First-principles data

SiP2, Se(P) center (site 2 of 4) in a sheet, substituted fraction x = 1/32 by DFT-LDA -> calculated max. energy gap near EF 1.258 eV, calculated HOMO-LUMO energy gap ΔEHL 0.000 eV
Na4CoO4 (P-1) by DD-r2SCANH (remark: not the ground state) -> calculated max. energy gap near EF 4.588 eV, calculated HOMO-LUMO energy gap ΔEHL 4.588 eV, largest atomic spin magnetic moment 3.297 Bohr magnetons
MoSCl3 (P-1, #2) by r2SCAN+rVV10 -> calculated max. energy gap near EF 1.360 eV, calculated HOMO-LUMO energy gap ΔEHL 1.360 eV
Cs2Cu3SnF12 (R-3m) by SCAN0 (remark: not the ground state) -> calculated max. energy gap near EF 6.434 eV, calculated HOMO-LUMO energy gap ΔEHL 6.434 eV, largest atomic spin magnetic moment 0.868 Bohr magnetons; vs measured: Cs2Cu3SnF12 (monoclinic low-temperature phase, P21/c): ordered moment = 0.52 μB (for Cu, 10 K, neutron powder diffraction)